Compound  Symmetry  System  Method  Remark  Result  experimental value
TaWS2Se2  P3m1  Sb substituting for Ta, 1 in 4  PBE+D3(BJ)  -  lattice parameter a 3.324 Å; c 12.44 Å; average bond length at the dopant site (6 nearest neighbors) 2.674 Å; relative variation of the volume per atom 2.633 %  -
β-elemental tin  No. 141  (110) slab, 8.2 Å slab  PBEsol  -  surface formation energy 0.65 J m⁻²  Sn (I41/amd): mean surface energy = 0.685 J/m² (solid-vapour, at the melting point)
B3 silver(I) bromide  -  -  PBE  -  cell volume per atom 31.4 Å3/atom  AgBr (Fm-3m): volume = 24.04 Å³/atom (diffraction)
Ge<sub>2</sub>NiPt  No. 31  (100) slab, 5.4 Å slab  PBEsol  -  density of electronic states g(E) within roughly 0.2 eV on either side of the Fermi level 0.546 states/eV per atom  -
L12-ordered AgAu<sub>3</sub>  -  -  PW91  -  bulk modulus 118 GPa  -
Mo<sub>5</sub>W<sub>3</sub>  No. 47  neutral missing Mo atom (site 2 of 4), simulation box of 32 atoms  PBE  -  density of electronic states g(E) within roughly 0.4 eV on either side of the Fermi level 0.595 states/eV per atom  -
Ge<sub>2</sub>SeTe  No. 11  -  rev-vdW-DF2  -  formation energy from the elements -0.15 eV/atom  -
CaB6  Pm-3m  (110) surface, 8.8 Å film  LDA  -  electron work function 5.26 eV  CaB6 (Pm-3m): work function = 2.86 eV (thermionic emission)
zinc-blende GaP  F-43m  (110) surface, 7.8 Å film  PBEsol  -  surface formation energy 0.86 J m⁻²  surface energy = 1.9 J/m² (zinc-blende, (110) face)
Hg2Zn2S3Se  P3m1  -  Stillinger-Weber (force field)  -  cell volume per atom 23.3 Å3/atom  -
MgSnGeO5  Amm2  -  PBE  -  cell volume per atom 12.3 Å3/atom  -
Se<sub>3</sub>Sn<sub>4</sub>Te  No. 221  -  HSE03  doubtful: the step to a band edge, which was taken from another method's bands, may not hold here  theoretical E<sub>g</sub> 0.00 eV  -